formula; space group; system; experiment; functional; result
RhAuZn2; P4/mmm, tetragonal; -; -; r2SCAN; "crystal density 12.43 g/cc; decomposition energy ΔE_d (compound minus competing phases) 23 meV atom⁻¹; crystal binding energy relative to isolated atoms 3.33 eV/atom; N(E_F) 0.32 per eV per atom"
K2PdF4; I4/mmm, tetragonal; interstitial hydrogen; -; r²SCAN+rVV10, against HSE06's band edges; "H_i donor level below the CBM 1.84 eV; acceptor ionisation energy (E_A − E_V) 3.22 eV; trap depth of the deepest defect level, relative to the nearest band edge 1.84 eV"
Zr3Nb2Ga4; P6_3/mcm, hexagonal; (11-20) surface plane; -; r2SCAN; surface energy γ 1.93 J/m²
β-CoO2H; -; -; CoO2H (P63/mmc): volume = 7.77 Å³/atom (diffraction); r²SCAN+U; volume per atom 7.6 Å3/atom
orthorhombic MoRuP; -; -; -; r2SCAN; "crystal density 9.36 g/cc; decomposition energy ΔE_d (compound minus competing phases) -40 meV atom⁻¹; crystal binding energy relative to isolated atoms 5.67 eV/atom; N(E_F) 0.41 per eV per atom"
Nb-doped MoTe2 (10^18.5 cm⁻³) grown at 650 °C with an anion share of 0.3; -; -; -; VASP (PBEsol with hybrid band edges); "log₁₀ of the valence-band hole concentration in cm⁻³ 18.11; dopant supersaturation -0.779 eV"
BiCuS2; Pnma, orthorhombic; ion: Cu, by: vacancy; -; the learned potential PET-MAD (on structures that it relaxed and DFT didn't); activation energy for Cu vacancy hopping (machine-learned force field) 0.64 eV
Ba2Pt; R-3m, rhombohedral; -; -; r²SCAN+rVV10; "crystal density 5.86 g/cc; crystal binding energy relative to isolated atoms 4.19 eV/atom; N(E_F) 0.44 per eV per atom"
SrMgF4; Cmc2_1, orthorhombic; -; -; a hybrid's calculation of manganese's light (HSE06 ΔSCF on r²SCAN+U's structure, scaled to measurement); photon energy of Mn(II) emission 2.00 eV
CsBaInTe3; C2/m, monoclinic; -; -; r²SCAN+rVV10; net magnetization 0.00 μB/atom
AlN: AlN with 2 O added and 3 N removed, in charge state +2, structure f7d151; -; -; -; r2SCAN; energy relative to the starting structure -0.45 eV
Yb3Ag2Te4; F-43m, cubic; -; -; r²SCAN+rVV10; "crystal density 8.14 g/cc; decomposition energy ΔE_d (compound minus competing phases) 37 meV atom⁻¹; crystal binding energy relative to isolated atoms 3.78 eV/atom; N(E_F) 0.33 per eV per atom"
CsY2CuS4; Cmcm, orthorhombic; -; -; r2SCAN; volume per atom 24.3 Å3/atom
ThS2; Fm-3m, cubic; (111) surface plane; -; r²SCAN+rVV10; surface energy γ 0.67 J/m²
BiCuSe2; P6_3mc, hexagonal; -; -; HSE06; computed band gap E_g 0.75 eV
1.4-micrometre layer of Ga2AsP containing 1 × 10¹⁵ dopant atoms per cubic centimetre; -; -; -; VASP (PBE); "reverse breakdown voltage V_BR 47.7 V; log₁₀ of the tunnelling current density J_t at the breakdown voltage -9.78 A/cm²; E_th for electron-initiated impact ionization 2.55 eV"